iridium silicide IrSi (space group P213, No. 198)
functional: DFT (LDA)
volume per atom: 13 Å3/atom
experiment: IrSi (Pnma): volume 13.99 Å³/atom (diffraction)

ordered Si0.5Sn0.5 (space group F-43m, No. 216)
functional: DFT (LDA)
volume per atom: 27 Å3/atom